Calculated properties

Crystal  Symmetry  Case  Theory  Result  measured
spinel Sn3N4  Fd-3m  -  r2SCAN's bands fitted to HSE06's (with spin-orbit coupling)  band gap of the bands used, in HSE06 with spin-orbit coupling 1.78 eV  -
tetragonal Ba2Rh2Si2Bi  I4/mmm  -  r2SCAN  volume 26.1 Å³ per atom  -
cubic LiZrRuSn  F-43m  -  linear response in r2SCAN  electron-phonon coupling λ in r2SCAN 0.95  -
orthorhombic Ca3Ti2ON4  Immm  -  r2SCAN+rVV10 with independent particles and HSE06's gap  electronic permittivity by independent particles 6.02; spread of the onset of absorption between polarisations 1.63 eV; limiting solar efficiency of a film 500 nm thick 23.3 %; absorption coefficient at 589 nm 7.02 per μm  -
triclinic RbHTeO3  P1  -  G0W0 from r2SCAN  least direct gap by G0W0 from r2SCAN 6.37 eV; excess of the least direct gap over the band gap by G0W0 from r2SCAN 0.11 eV  -
tetragonal LuCo2B2  I4/mmm  -  PBEsol, at 300 K with vibrations  volume at 300 K with vibrations by PBEsol 10.80 Å³ per atom  -
tetragonal Li2PdGa2  I41/amd  -  PBE  density 5.12 g/cm³; energy above competing phases 83 meV/atom; cohesive energy 2.84 eV/atom; states at Fermi level 0.38 per eV per atom  -
tetragonal sodium sulphate  I-4  -  r2SCAN  volume 14.2 Å³ per atom  Na2SO4 (Cmcm): volume 12.57 Å³/atom (diffraction)
tetragonal BaAl3Ge  I4mm  wavelength: 200, thickness: 10  r2SCAN, from the optical spectrum  plasma energy of the free electrons 4.31 eV  -
Ca3Pt  P6322  -  r2SCAN  share of sunlight that a flat surface absorbs 35 %; plasmonic quality −ε1/ε2 at 633 nm 1.02; reflectance at 633 nm 67 %; transmittance of daylight through a film 10 nm thick 51 %; contrast of the reflectance between polarisations at 633 nm 1 points; mean ε2 of the transitions between bands from 800 to 2500 nm 36.0  -
orthorhombic YZrCo2Ge4  Immm  -  r2SCAN  volume 16.6 Å³ per atom  -
rhombohedral NaTl(BH4)2  R-3m  -  HSE06  calculated least direct gap 5.42 eV  -
Zr2RhH2  I4/mmm  -  r2SCAN  density 7.58 g/cm³; energy above competing phases 55 meV/atom; cohesive energy 4.97 eV/atom; states at Fermi level 0.64 per eV per atom  -
hexagonal La2CuAgI  P-6m2  -  r2SCAN+rVV10  volume 29.0 Å³ per atom  -
monoclinic Cd2O(SO4)  C2/m  element: O  r2SCAN, initial state alone  mean initial-state estimate of the O 1s binding energy 527.23 eV; range of the initial-state estimates of O 1s over the sites 0.85 eV  -
hexagonal Zr6MoSb2  P-62m  -  r2SCAN  resistivity at 300 K of a square wire 8 nm wide in r2SCAN 88.4 μΩ cm  -
orthorhombic ScIrGe  Pnma  -  PBEsol  resistivity at 300 K of a square wire 8 nm wide 100.2 μΩ cm  -
hexagonal CsLaHg2Cd2  P63/mmc  -  phonons alone in r2SCAN, at 300 K  mean free path of electrons at 300 K in r2SCAN 3.9 nm  -
tetragonal thallium orthosilicate  I41/a  -  HSE06  energy of formation -1.40 eV per atom  -
orthorhombic Fe3Mo2S3  Imm2  -  r2SCAN  volume 14.6 Å³ per atom  -
monoclinic mercury(I) oxide  P21/m  temperature: 600, doping: 20  a relaxation time of 10 fs in r2SCAN with spin-orbit coupling  peak power factor with electrons at 600 K for 10 fs 25.4 μW/(cm K²); peak power factor with holes at 600 K for 10 fs 25.2 μW/(cm K²)  -
tetragonal lithium indium telluride  P-4m2  -  r2SCAN+rVV10  energy of formation -0.74 eV per atom  -
cubic Pt4Cu3In  Im-3m  -  r2SCAN  net moment 0.00 μB per atom  -
trigonal BiAl2Te2  P-3m1  -  r2SCAN+D4  density 5.14 g/cm³; energy above competing phases 30 meV/atom  -
orthorhombic Yb2Pd3Ge5  Ibam  -  PBEsol  mean linear thermal expansion at 300 K in the full quasi-harmonic approximation by PBEsol 14.4 10⁻⁶/K; share of the other modes' expansion at 300 K that stiffening modes cancel, by PBEsol 0.0 %; mismatch with 21 × 10⁻⁶/K of the mean linear thermal expansion at 300 K by PBEsol 7.7 10⁻⁶/K  -
trigonal LiGaGe6Te2  P3m1  -  r2SCAN  net moment 0.00 μB per atom  -
tetragonal CaGeH  P4/nmm  -  r2SCAN  density 3.67 g/cm³; energy above competing phases 92 meV/atom; cohesive energy 3.29 eV/atom; states at Fermi level 0.17 per eV per atom  -
tetragonal PdBeAs  P4/nmm  -  r2SCAN  energy of formation -0.17 eV per atom  -
c-boron nitride  -  -  HSE06  volume 5.8 Å³ per atom  volume 5.91 Å³/atom (diffraction)
Ba3TeO6  R-3  -  r2SCAN  net moment 0.00 μB per atom  -
orthorhombic NbNi2Rh  Pmmn  -  r2SCAN, from the Fermi surface  mean plasma frequency 2.68 eV  -
tetragonal KNa2BP2  I4/mmm  -  r2SCAN+rVV10  net moment 0.00 μB per atom  -